HSE03 gives 3C-SiC (F-43m) a computed band gap Eg of 2.0 eV. When it is measured, the band gap is 2.3 eV. GGA-PBEsol gives a Si_Al center (site 2 of 3) in Ga₂Al₃As₃Sb₂ (Cm) (1/9 substitution) a lattice constant a of 7.224 angstrom, a b of 4.167 angstrom, a c of 16.95 angstrom, an avg. dopant–NN distance (4 neighbors) of 2.461 angstrom and a relative change in mean atomic volume of 0.035 %. GGA-PBE gives WSiO4 (Cmmm) (remark: doubtful) a near-Fermi-level density of states (DOS, window half-width ≈ 0.4 eV) of 0.249 states/eV per atom. r²SCAN+rVV10 predicts that a sheet of GeSb2SeTe3 (R3m) (1 layer) (remark: doubtful) has a conduction band minimum below the vacuum level of 4.2 eV. GGA-PBEsol predicts that the (100) surface of PdAu3 (I4/mmm) (4.1 Å film) has a computed band gap Eg of 0.0 eV. GGA-PBEsol predicts that Ga₅PAs₂Sb₂(112̄0) (R3m) (6.2 Å thick layer) has a surface energy of 0.6 J/m^2. r²SCAN gives MgCdO₂ (P4/mmm) a computed lowest direct band-gap energy E_dir of 2.544 eV. GGA-PBEsol gives a neutral Au_Ga center in AuGaAl (I4̄m2) (biaxial ε∥ = +4.5% on (001), 24 atoms/cell) a near-Fermi-level density of states (DOS, window half-width ≈ 0.4 eV) of 0.324 states/eV per atom. PBEsol+D3(BJ) predicts that a neutral Vac_Ga center (site 1 of 6) in Ga₆N₃P₂As (P1) (24 atoms per supercell) has a near-Fermi-level density of states (DOS, window half-width ≈ 0.4 eV) of 0.205 states/eV per atom. r²SCAN gives InN(110) (F4̄3m) (7.1 Å thick layer) (remark: doubtful: it includes the strain energy of another functional's geometry) a surface energy of 1.5 J/m^2. LDA predicts that a Si_Ga center in YTi₂Ga₄ (I4/mmm) (doped with 25% silicon) has a near-Fermi-level density of states (DOS, window half-width ≈ 0.4 eV) of 0.673 states/eV per atom. GGA-PBEsol gives FeB-type HfSi (Pnma) a near-Fermi-level density of states (DOS, window half-width ≈ 0.4 eV) of 0.276 states/eV per atom. HSE06@PBE predicts that a two-dimensional structure of β-GaSe (2-layer-thick film) has a computed lowest direct band-gap energy E_dir of 2.307 eV. In the lab, bulk GaSe (P63/mmc) shows a smallest direct gap of 1.97 eV (powder, diffuse reflectance). GGA-PBE predicts that a neutral Vac_S center (site 5 of 5) in W₂Mo₂S₅Se₃ (P3m1) (36-atom simulation cell, with respect to the elemental phases) (remark: doubtful: it includes the strain energy of another functional's geometry) has an E_f of 3.2 eV. WC gives NiAl5 (C2/m) (under +4.5% of biaxial strain in the (001) plane ({111} on the underlying cubic axes)) a near-Fermi-level density of states (DOS, window half-width ≈ 0.4 eV) of 0.413 states/eV per atom. GGA-PBE gives MoW2O9 (Cmmm) a compression modulus of 172 GPa. r²SCAN gives WMoGeSi₃(010) (Amm2) (6.8 Å thick layer) a near-Fermi-level density of states (DOS, window half-width ≈ 0.2 eV) of 0.634 states/eV per atom. r²SCAN+D3(BJ) predicts that PbGa₂GeTe₂ (C2/m) has an atomic volume of 31 Å³ per atom. r²SCAN+rVV10 predicts that a two-dimensional structure of HfTiSe₂Te₂ (Pm) (2-layer-thick film) (remark: doubtful) has a work function of 5.1 eV. LDA gives Cs2PdHgI3Cl3 (Fmm2) an average high-frequency dielectric constant of 5.271 and a mean long-wavelength refractive index of 2.296. LDA predicts that Cd₂ZnS₂Se(010) (Cm) (4.0 Å thick layer) has a conduction band minimum below the vacuum level of 3.9 eV. PET-OMat-S (machine-learned potential) predicts that a neutral N_Al center (next to 4 P) in Ga₃Al₂NP₄ (Cm) (30-atom simulation cell, with respect to the elemental phases) has an E_f of 4.1 eV. PET-OMat-S+D3(BJ) (machine-learned potential) predicts that a neutral Vac_Sc center (site 2 of 2) in Sc₃Al₂N₅ (R3̄m) (40-atom simulation cell, with respect to the elemental phases) has an E_f of 9.2 eV. PBE+D3(BJ) predicts that a neutral S_Sb center (6-fold site) in Sb₂SSeTe (R3m) (35-atom simulation cell, with respect to the elemental phases) has an E_f of 1.7 eV.